First-principles data

HSE06 gives Hg3AsS4Cl (P63mc) a calculated widest gap near the Fermi level of 2.523 eV and a calculated gap between filled and empty levels of 2.523 eV. As measured, Hg3AsS4Cl (P63mc) has a band gap of 2.41 eV (optical absorption).

r2SCAN+rVV10 gives a neutral O vacancy (V_{O}) in HMnOCl (Cmc21) (cell size N_atoms = 32) a calculated widest gap near the Fermi level of 2.736 eV and a calculated gap between filled and empty levels of 2.736 eV.